Computed values

1. hexagonal NbRu3 (space group P63/mmc): DFT (r2SCAN) a 5.548 Å, unit cell dimension c 4.358 Å, density 11.32 g/cm3, mean nearest-neighbour distance 2.702 Å, minimum atomic pair distance r_min 2.699 Å
2. monoclinic La2GaN3 (space group C2/c), substitutional zinc impurity at the gallium site, 1 in every 4 substituted: DFT (r2SCAN) a 5.696 Å, lattice parameter b 10.99 Å, unit cell dimension c 11.97 Å, mean dopant-site bond length (CN = 4) 2.016 Å, atomic volume change ΔΩ/Ω_0 -0.032 %
3. rhombohedral Y6RuO12 (space group R-3): DFT (r2SCAN) a 9.733 Å, unit cell dimension c 9.322 Å
4. trigonal SiC (space group P3m1), substitutional beryllium impurity at the silicon site (site 1 of 5), 5% Be-doped: DFT (r2SCAN) a 3.072 Å, unit cell dimension c 12.60 Å, mean dopant-site bond length (CN = 4) 1.918 Å, atomic volume change ΔΩ/Ω_0 -0.262 %
5. trigonal NbVC (space group P3m1), substitutional germanium impurity at the carbon site (next to 6 V), 1 in every 12 substituted: DFT (r2SCAN) a 3.065 Å, unit cell dimension c 14.26 Å, mean dopant-site bond length (CN = 6) 2.293 Å, atomic volume change ΔΩ/Ω_0 2.945 %
6. Cu3PSSe3 (space group Cm), Te substituting for Se (site 1 of 2), 1 in 12: DFT (r2SCAN) a 7.678 Å, lattice parameter b 7.728 Å, unit cell dimension c 6.552 Å, mean dopant-site bond length (CN = 4) 2.521 Å, atomic volume change ΔΩ/Ω_0 1.548 %
7. monoclinic GaAl3Sb4 (space group Pm), substitutional lead impurity at the gallium site, 1 in every 4 substituted: DFT (r2SCAN) a 7.213 Å, lattice parameter b 4.380 Å, unit cell dimension c 7.590 Å, mean dopant-site bond length (CN = 4) 2.954 Å, atomic volume change ΔΩ/Ω_0 2.257 %
8. rhombohedral Ag2Cu5 (space group R-3m): DFT (r2SCAN) a 2.688 Å, unit cell dimension c 44.63 Å, density 9.514 g/cm3, mean nearest-neighbour distance 2.554 Å, minimum atomic pair distance r_min 2.500 Å
9. β-SeO2: r2SCAN+rVV10 a 5.081 Å, lattice parameter b 4.487 Å, unit cell dimension c 7.328 Å
10. tetragonal Sc3ZrGa12 (space group P4/mmm), substitutional cadmium impurity at the scandium site (site 2 of 2), 1 in every 6 substituted: DFT (r2SCAN) a 4.061 Å, unit cell dimension c 16.77 Å, mean dopant-site bond length (CN = 12) 3.094 Å, atomic volume change ΔΩ/Ω_0 2.175 %
11. tetragonal PtCu3 (space group I4/mmm), substitutional lithium impurity at the copper site (site 2 of 2), 1 in every 24 substituted: DFT (r2SCAN) a 3.726 Å, unit cell dimension c 7.216 Å, mean dopant-site bond length (CN = 12) 2.610 Å, atomic volume change ΔΩ/Ω_0 -0.077 %
12. monoclinic HfV2O6 (space group C2/m): hybrid DFT (HSE06) a 10.41 Å, lattice parameter b 3.388 Å, unit cell dimension c 7.019 Å, density 5.090 g/cm3, mean nearest-neighbour distance 1.810 Å, conventional unit cell angle β 97.16 °
13. ScZrInGa (space group P4mm): DFT (r2SCAN) a 3.099 Å, unit cell dimension c 8.460 Å, density 6.556 g/cm3, mean nearest-neighbour distance 2.963 Å, minimum atomic pair distance r_min 2.906 Å
14. TiAl3-type Pd3In (space group I4/mmm), substitutional erbium impurity at the palladium site (site 1 of 2), 1 in every 24 substituted: DFT (PBEsol) a 4.110 Å, unit cell dimension c 7.552 Å, mean dopant-site bond length (CN = 12) 2.877 Å, atomic volume change ΔΩ/Ω_0 1.885 %
15. LiNbO2 (space group R3m): hybrid DFT (HSE06) a 2.884 Å, unit cell dimension c 15.87 Å, density 5.744 g/cm3, mean nearest-neighbour distance 2.099 Å, minimum atomic pair distance r_min 2.078 Å
16. trigonal Cs2Sb2Al2O7 (space group P-3m1): hybrid DFT (HSE06) a 5.725 Å, unit cell dimension c 9.103 Å, density 4.339 g/cm3, mean nearest-neighbour distance 1.997 Å, minimum atomic pair distance r_min 1.708 Å
17. Pb2SO4F2 (space group C2/c): hybrid DFT (HSE06) a 14.39 Å, lattice parameter b 4.466 Å, unit cell dimension c 8.694 Å, density 6.838 g/cm3, mean nearest-neighbour distance 1.911 Å, conventional unit cell angle β 107.6 °; vs experimental value: a = 14.242 Å (single crystal, single-crystal X-ray diffraction, on the paper's own axes), density = 6.96 g/cm³ (grandreefite, single crystal, calculated from X-ray cell)
18. CrFeNi6 (space group P4/mmm): DFT (r2SCAN) a 3.528 Å, unit cell dimension c 7.059 Å
19. Au3Sn2Sb, (110) film, about 13 Å thick (on the ordered crystal's own axes): DFT (PBEsol) a 6.836 Å, lattice parameter b 6.947 Å, mean nearest-neighbour distance 2.724 Å, distance between the outermost atomic planes 11.24 Å
20. monoclinic Cd5S3Te2 (space group Cm), substitutional phosphorus impurity at the sulfur site (site 3 of 3), 1 in every 9 substituted: DFT (r2SCAN) a 14.45 Å, lattice parameter b 4.290 Å, unit cell dimension c 10.71 Å, mean dopant-site bond length (CN = 4) 2.495 Å, atomic volume change ΔΩ/Ω_0 0.054 %
21. cubic Rb2NaMgF6 (space group Fm-3m): DFT (r2SCAN) a 8.435 Å
22. RhSn2 (space group I4/mcm), Re substituting for Sn, 1 in 16: DFT (r2SCAN) a 6.398 Å, unit cell dimension c 5.683 Å, mean dopant-site bond length (CN = 15) 3.175 Å, atomic volume change ΔΩ/Ω_0 -1.631 %
23. GdRu3B2 (space group P6/mmm), Al substituting for B, 1 in 12: DFT (PBEsol) a 5.479 Å, unit cell dimension c 3.056 Å, mean dopant-site bond length (CN = 6) 2.398 Å, atomic volume change ΔΩ/Ω_0 2.574 %
24. Ti2TaMo6 (space group C2/m): DFT (r2SCAN) a 7.812 Å, lattice parameter b 13.28 Å, unit cell dimension c 2.768 Å, density 9.861 g/cm3, mean nearest-neighbour distance 2.694 Å, conventional unit cell angle β 91.21 °